diamond cubic Si (Fd-3m) was studied in SCAN, where its calculated largest energy gap near the Fermi level equals 0.828 eV and its calculated HOMO-LUMO gap equals 0.828 eV. Measurements on it find a band gap of 1.1 eV (diamond cubic).